First-principles data

CuLaSTe (P21/c); PET-MAD-S 1.6+D3(BJ) (machine-learned potential); volume 23.2 Å³ per atom [observed: volume 23.46 Å³/atom (153 K, diffraction)]
NiCo2Y3 (P4/mmm); r²SCAN; volume 19.3 Å³ per atom
ZrScSr2O6 (P21/c); MACE-MPA-0 (machine-learned potential); volume 14.2 Å³ per atom
TiPt6Ga (P4/mmm); PBEsol; volume 14.8 Å³ per atom
BiSc4Te3 (Cmmm); SOGGA11; volume 26.1 Å³ per atom
LuNbO4 (C2/m); PBEsol; volume 14.6 Å³ per atom
GaAl2Ru12 (I4/m); r²SCAN; volume 13.7 Å³ per atom
GaInCdGeN4 (I-4); BLYP+D3; volume 14.0 Å³ per atom
Fe2Ga (P21/m); PET-OMat-S (machine-learned potential); volume 12.5 Å³ per atom
Sr2Cu (I4/mcm); PBEsol; volume 33.5 Å³ per atom
La2BiTe (R-3m); r2SCAN+D4; volume 35.3 Å³ per atom
CoMoTi2 (P4/mmm); MS-PBEl; volume 14.6 Å³ per atom